Computed values

hexagonal Al3Ti6C2N (space group P6322), (0001) plane strained biaxially by +1.5%, remaining dimensions unchanged / MGGAC / near-Fermi-level density of states (DOS, window half-width ≈ 0.4 eV) 0.375 states/eV per atom
rhombohedral GaMo2C (space group R-3m) / PET-MAD-S 1.6 (machine-learned potential) / V/N 13.3 A^3/atom
rhombohedral In2Ge5 (space group R-3m) / PBEsol / calculated E_g 0.00 eV
orthorhombic GeZrF6 (space group Cmme) / SevenNet-0+D3(BJ) (machine-learned potential) / frequency of the lowest Γ-point optical mode (negative values denote imaginary frequencies) -95.00 1/cm
orthorhombic C5H3I2N (space group Fmm2), +0.75% axial strain in the [100] direction / HSE06+D3 / distance from C to its farthest first-shell neighbor 1.386 Å / average lateral strain -0.064 %
monoclinic Al2Zn2Ti2Hf (space group Cm), Cm ordering, 50% unlike pairs / HSE06 / calculated E_g 0.00 eV
tetragonal Bi2Ba3O7 (space group I4/mmm) / r²SCAN / formation enthalpy -2.16 eV atom⁻¹
triclinic C8H8O2Te2 (space group P-1), (001) plane strained biaxially by +1% / r2SCAN+D3(BJ)-ATM / V/N 11.9 A^3/atom
trigonal HgSiS (space group P3m1) / rev-vdW-DF2 / strong-absorption onset (α = 10 μm⁻¹) 1.176 eV / 589 nm reflectivity 42.37 % / real part of the complex refractive index at 589 nm 3.443 / Im(ñ) at 589 nm 2.039 / real part of the complex refractive index at 193 nm 1.566 / Im(ñ) at 193 nm 2.112
As2SO2 (space group C2) / LMBJ / calculated E_g 3.68 eV
Rb2CdGe (space group Cmcm) / LAK / calculated E_g 0.45 eV
tetragonal Mn2HfP2 (space group I4/mmm) / RPA@r2SCAN (remark: doubtful: it includes the strain energy of another functional's geometry) / formation enthalpy -0.73 eV atom⁻¹
cubic SnIr2Mn (space group Fm-3m) / r²SCAN / V/N 15.6 A^3/atom
BiInTe3 (space group R3m) / PBEsol / near-Fermi-level density of states (DOS, window half-width ≈ 0.2 eV) 0.585 states/eV per atom
InSb3STe5 (space group Cm) / r2SCAN+rVV10 / V/N 31.3 A^3/atom
B20 manganese silicide / WC / net magnetic moment μ 0.46 Bohr magnetons per atom; vs experiment: saturation moment per atom 0.2 μB (cubic B20, single crystal, SQUID magnetometry)